DFT results

GGA-PBEsol predicts that NbPt4S6Se4 (P3m1, no. 156) (uniaxial strain ε = +1.6% along [11-20]) has a calculated energy band gap of 0.00 eV. evGW0@r²SCAN gives Be4Zn2Se5Te (P3m1) (-0.5% biaxial strain in the (0001) plane) a calculated energy band gap of 3.42 eV. r²SCAN predicts that Zr2WTi2C5 (R3m, no. 160) (uniaxial strain ε = +2% along [0001]) has a calculated energy band gap of 0.00 eV. HSE gives Cd2Pb2SeTe3 (Fmm2, no. 42) (fixed Cd2Hg2SeTe3 cell) a calculated energy band gap of 0.42 eV. MS0 predicts that Sc5Ge3 (P63/mcm) (+1.5% biaxial strain in the (0001) plane) has a calculated energy band gap of 0.00 eV. HSE predicts that VCrC (P-31m, no. 162) has a calculated energy band gap of 0.00 eV. HSE gives LaLuAl2O6 (P4/mmm) a calculated energy band gap of 4.70 eV. HSE gives LaYPt4Ni6 (Immm, no. 71) (ferromagnetic (010) sheets with alternating magnetization) a calculated energy band gap of 0.00 eV. LDA predicts that Ru9Pt (P-6m2, no. 187) has a calculated energy band gap of 0.00 eV. MN15 predicts that CaBi2O6 (P-31m, no. 162) (+1% (10-10) biaxial strain) has a calculated energy band gap of 4.39 eV. r²SCAN predicts that Ag2SnSTe2 (P3m1) has a calculated energy band gap of 0.00 eV. HSE predicts that Fe3Pt12Al (P4/mmm, no. 123) (remark: not the ground state) has a calculated energy band gap of 0.00 eV. HSEsol gives Cu2CdGeTe4 (I-4, no. 82) (-1.5% (001) biaxial strain) a calculated energy band gap of 0.38 eV. HSE gives a two-dimensional (2D) nanosheet of tungsten disulfide (WS2) (-1% in-plane biaxial strain) a calculated energy band gap of 2.40 eV. MS-B86bl predicts that Cd2WMoN4 (P-6m2, no. 187) has a calculated energy band gap of 0.00 eV. HSE12s predicts that Ti2Cr6C4AsP3 (Cm, no. 8) (fixed Ti2V6C4AsP3 cell) has a calculated energy band gap of 0.00 eV. HSE12 predicts that BeHgZn3Se5 (C2, no. 5) (ordering with Imm2 symmetry, 40% of pairs unlike) has a calculated energy band gap of 2.11 eV. HSE gives Cu2Ni3Sn2 (C2/m, no. 12) (at a pressure of 9 GPa) a calculated energy band gap of 0.00 eV. HSE gives TaMo2S4 (C2/m) (on the lattice of VMo2S4) a calculated energy band gap of 0.00 eV. LDA predicts that Pt2Ni3Al5 (C2/m, no. 12) (+3% (001) biaxial strain) has a calculated energy band gap of 0.00 eV. HSE gives CuBSeS (P-4) a calculated energy band gap of 2.61 eV. DD-r²SCANH predicts that C6H2Cl2O4 (P21/c, no. 14) (+2% (001) biaxial strain) has a calculated energy band gap of 3.47 eV. HSE06+D3(BJ) predicts that β-tetrathiafulvalene (C6H4S4) (at a pressure of 1.5 GPa) has a calculated energy band gap of 2.43 eV. HSE03+SOC gives SrCaPd2Al4Si2 (C2, no. 5) ((100) in-plane biaxial strain of +2.4%, no out-of-plane cell relaxation) a calculated energy band gap of 0.00 eV. HSE06+D3 gives C16H22Br6F2N2Si (P-1, no. 2) a calculated energy band gap of 3.64 eV. HSE predicts that magnesium tin nitride (MgSnN2) (Cm, no. 8) has a calculated energy band gap of 1.68 eV. In experiments on MgSnN2 (alloy, Fm-3m), the band gap is 2.3 eV. LDA predicts that Hf5Ir (C2/m, no. 12) has a calculated energy band gap of 0.00 eV. B1WC predicts that CuGaBr4 (I-4) has a calculated energy band gap of 3.33 eV. HSE predicts that V6WFe (Amm2) (+0.5% biaxial strain in the (001) plane) has a calculated energy band gap of 0.00 eV. vdW-DF-cx predicts that SrFeN2 (Cmce, no. 64) ((100) in-plane biaxial strain of +2.25%, no out-of-plane cell relaxation) has a calculated energy band gap of 0.00 eV. HSE predicts that AlB2-type titanium diboride (+3.38% shear, axes [1-100] and [11-20]) has a calculated energy band gap of 0.00 eV. Experiment gives unstrained TiB2 (P6/mmm) a band gap of 0 eV (a metal, no gap). rev-vdW-DF2 gives hafnium tungstate (HfW2O8) (P-3m1, no. 164) a calculated energy band gap of 3.64 eV.